DFT results

alpha-divanadium carbide, (102) facet
functional: LDA
electron work function: 4.96 eV

Pd5InAl2 (space group Cmmm), (130) surface
functional: r2SCAN
electron work function: 4.29 eV

La3IrGe2 (space group Pnma), (101) surface
functional: PBEsol
electron work function: 2.55 eV

LaZnPb (space group P6_3/mmc), (10-12) facet
functional: r2SCAN
electron work function: 3.51 eV

TbMn2Si2 (space group I4/mmm), (105) facet
functional: r2SCAN
electron work function: 3.64 eV

Nb2H (space group C222), (001) facet
functional: r2SCAN+rVV10
electron work function: 4.32 eV

Cr3Si-type Nb3Pt, (211) facet
functional: r2SCAN+rVV10
electron work function: 4.09 eV

Sr3Rh2Sn7 (space group Cmmm), (151) facet
functional: r2SCAN
electron work function: 3.69 eV

ThReB4 (space group Cmmm), (010) facet
functional: r2SCAN+rVV10
electron work function: 3.22 eV

Ta8Nb3W2 (space group P-1), (-211) facet
functional: r2SCAN
electron work function: 4.77 eV

TaNi3Pt4 (space group I4/mmm), (116) surface
functional: r2SCAN
electron work function: 4.89 eV

Ca2Pt2Ga (space group C2/c), (110) facet
functional: r2SCAN
electron work function: 2.50 eV

TiZnGa2 (space group P4/mmm), (111) facet
functional: r2SCAN+rVV10
electron work function: 4.63 eV

SrNi2Ir3 (space group P6/mmm), (21-31) surface, no spin
functional: r2SCAN
electron work function: 4.13 eV

LiSb2Te4 (space group R-3m), (0001) facet
functional: r2SCAN+rVV10
electron work function: 5.11 eV

Eu3CdO (space group Pm-3m), (210) surface
functional: r2SCAN
electron work function: 2.66 eV

HfZr2C2 (space group Fddd), (012) facet
functional: r2SCAN
electron work function: 3.14 eV

La2Pt3Ge (space group R-3m), (01-15) facet
functional: r2SCAN
electron work function: 2.77 eV

Sc2GaAs (space group Cmcm), (111) facet
functional: r2SCAN+rVV10
electron work function: 4.07 eV

SrGaN (space group P4/nmm), (001) facet
functional: r2SCAN
electron work function: 1.42 eV

MgAu2Ga (space group P63/mmc), (11-20) surface
functional: r2SCAN+rVV10
electron work function: 4.65 eV

vanadium digermanide (VGe2) (space group P6_222), (11-21) facet
functional: PBEsol
electron work function: 4.38 eV

Pr2Co2Al (space group Immm), (112) facet, without spin polarization
functional: PBEsol
electron work function: 3.27 eV

AgAl2 (space group I4/mcm), (310) facet
functional: r2SCAN
electron work function: 4.18 eV

body-centered cubic niobium, (310) facet
functional: r2SCAN+rVV10
electron work function: 3.81 eV
lab value: work function = 4.18 eV ((310) face)

Cu3Au-type TaIr3, (110) facet
functional: r2SCAN
electron work function: 4.43 eV

NiSn (space group P63/mmc), (11-23) surface, no spin
functional: r2SCAN
electron work function: 4.51 eV

Zr5Sb3P (space group P6_3/mcm), (11-20) facet
functional: r2SCAN
electron work function: 3.97 eV

Y2C2Te (space group C2/c), (101) surface
functional: r2SCAN+rVV10
electron work function: 3.11 eV

Ce2NiRu (space group P2_1/c), (010) facet, without spin polarization
functional: r2SCAN
electron work function: 3.12 eV

Ti2Ni3Zn (space group P63/mmc), (10-12) surface
functional: r2SCAN
electron work function: 3.85 eV

GeTeSe (space group P2_1/m), (10-1) facet
functional: r2SCAN+rVV10
electron work function: 4.64 eV